Within DFT-r2SCAN, α-MoGe2 is found to have a mean atomic volume of 15.7 Å³ per atom. In experiments on it, the volume is 15.65 Å³/atom (diffraction).

LaRuSi (space group #129) was studied in DFT-r2SCAN, where its mean atomic volume equals 21.6 Å³ per atom. In experiments on it, the volume is 20.92 Å³/atom (diffraction).